1. Ru2Hg2O7 (ruthenium mercury oxide) in #227: DFT (PBE) V/N 12.4 A^3/atom; vs lab value: volume 12.06 Å³/atom (293 K, diffraction)
2. MgCd2ZnS4 (magnesium cadmium zinc sulfide) in #6, +2.4% biaxial strain in (001), no Poisson relaxation: PET-OMat-S (machine-learned potential) strain-induced change in total energy 10.61 meV per atom, average in-plane stress (tensile positive) 2.809 GPa
3. TiSiO4 (titanium orthosilicate) in #109: rigid-ion Morse (force field) V/N 9.4 A^3/atom
4. TaNb2N3 (tantalum niobium nitride) in #187, (0001) biaxial strain, ε = +1.5%: r2SCAN meta-GGA density of states within about 0.2 eV of the Fermi energy 0.070 states/eV per atom, strain-induced change in total energy 11.64 meV per atom, average in-plane stress (tensile positive) 11.19 GPa
5. LiCuS (lithium copper sulfide) in #194, (0001) biaxial strain, ε = +3%: DFT (PBEsol) average electron effective mass 0.12 m₀
6. Hf2V in P-3m1, +1% biaxial strain in the (0001) plane: r2SCAN meta-GGA density of states within about 0.2 eV of the Fermi energy 0.890 states/eV per atom
7. TaVO4 (tantalum vanadium oxide) in #65: DFT (PBEsol) volumetric mass density 7.535 g/cm³, ⟨d_NN⟩ 1.984 Å, unit-cell parameter a 6.549 Å, unit-cell parameter b 6.653 Å, unit-cell parameter c 2.993 Å, mean distance d_avg of the 6 nearest atoms from the V site 1.987 Å
8. InGaAlP3 (indium gallium aluminum phosphide) in #156: DFT (PBEsol) average electron effective mass 0.13 m₀
9. cristobalite-type germanium oxide in #92: DFT-LDA V/N 13.7 A^3/atom; vs lab value: GeO2 (P42/mnm): volume 9.26 Å³/atom (diffraction)
10. Pb2FeHgO4 (lead iron mercury oxide) in #123: DFT (PBEsol) volumetric mass density 9.135 g/cm³, ⟨d_NN⟩ 2.186 Å, unit-cell parameter a 3.752 Å, unit-cell parameter c 9.487 Å, mean distance d_avg of the 4 nearest atoms from the Fe site 1.867 Å
11. MgSn5O6 (magnesium tin oxide) in #99, (001) biaxial strain, ε = +1.5%: HSE06@PBE theoretical band gap E_g 1.36 eV
12. Y3AlN4 (yttrium aluminum nitride) in #166: HSE06 hybrid DFT theoretical band gap E_g 1.30 eV
13. intermetallic TaW6Mo in #10, (001) biaxial strain, ε = +2%: EAM (force field) strain-induced change in total energy 19.75 meV per atom, average in-plane stress (tensile positive) 9.588 GPa
14. SnPb2CGe2 in #156: rev-vdW-DF2 theoretical band gap E_g 0.00 eV
15. Ta3CrVC5 in R3m: DFT (PBE) (remark: doubtful) density of states within about 0.2 eV of the Fermi energy 0.410 states/eV per atom, largest on-site spin moment 1.838 μB
16. intermetallic MnPtCo2Ni4 in #25: AM05 density of states within about 0.2 eV of the Fermi energy 1.534 states/eV per atom, spin polarisation near the Fermi level -19.59 %, largest on-site spin moment 2.703 μB